Calculations on Sc2In (P63/mmc) with DFT-PBEsol yield an E_form of -0.43 eV atom⁻¹. With DFT-PBEsol, we obtain for Al2PSb (Pmm2) a bulk modulus K of 66 GPa. Calculations on a sheet of PtSSe (C2/m) (2 layers) with DFT (LDA) yield an ionisation energy of 5.50 eV. With PBE+D3(BJ), we obtain for a free-standing 2D crystal of SSe₃SnTi (Pm, No. 6) (thickness 1 layer) an E_form of -0.64 eV atom⁻¹. With DFT-PBE, we obtain for the (11-20) surface of In2AlAsSb2 (P3m1) (9.0 Å film) a surface formation energy of 0.40 J m-2. With PBEsol+D3, we obtain for ordered GaTe₀.₅Se₀.₅ (P6̄m2, No. 187) a bulk modulus K of 35 GPa. Calculations on the (001) surface plane of FeTaO₄ (iron tantalum oxide) (P2₁/c, No. 14) (10.2-Å-thick slab) with DFT-r2SCAN (remark: not the ground state) yield a surface formation energy of 1.31 J m-2. Calculations on the (100) surface plane of tetragonal OSZr (19.9-Å-thick slab) with r2SCAN+D3(BJ) yield an ionisation energy of 6.09 eV. With DFT-PBEsol, we obtain for the (110) surface plane of LaPtGe (lanthanum platinum germanide) (I4₁md, No. 109) (4.6-Å-thick slab) (remark: doubtful: it includes the strain energy of another functional's geometry) a surface formation energy of 1.12 J m-2. Calculations on the (100) surface plane of CCsNS (Pnma, No. 62) (12.3-Å-thick slab) with HSE06@PBE yield an ionisation energy of 6.27 eV. Calculations on Ag2BrCl (P4/mmm) with DFT-PBE yield a mean atomic volume of 23.6 Å³/atom. Experiment gives C (P63/mmc) a volume of 8.82 Å³/atom (diffraction). Calculations on graphite (C) (P6₃/mmc, No. 194) with r2SCAN+rVV10 yield a mean atomic volume of 8.7 Å³/atom.